Compound	Space group	Theory	Volume [Å³ per atom]	observed
V4W4Mo3	C2/m	DFT-r2SCAN	14.8	-
Cs3Ag2HgCl9	P-3m1	r2SCAN+rVV10	27.4	-
Rb3Sr3IO8	R-3m	DFT-r2SCAN	19.9	-
La10Ga5Cl4	I4/mcm	r2SCAN+rVV10	27.1	volume 27.30 Å³/atom (diffraction)